First-principles data

half-Heusler LiMgBi [F-43m] by PBE -> volume 26.5 Å³/atom
YPd₂Cu₃ [#44] by r2SCAN -> volume 15.6 Å³/atom
Na₂TcI₆ [#148] by r2SCAN+rVV10 -> volume 35.8 Å³/atom
Cs₂NaCeCl₆ [#225] by r2SCAN -> volume 32.9 Å³/atom
AcBC₂N₂ [#2] by r2SCAN -> volume 15.4 Å³/atom
Li₃Pd₄Sn₁₁ [#38] by r2SCAN -> volume 20.9 Å³/atom
MnAsO₄ [#109] by r2SCAN -> volume 9.8 Å³/atom; vs experimental value: MnAsO4 (P21/c): volume 11.89 Å³/atom (293 K, diffraction)
Th₂Al₃C₄ [#156] by PBE -> volume 14.8 Å³/atom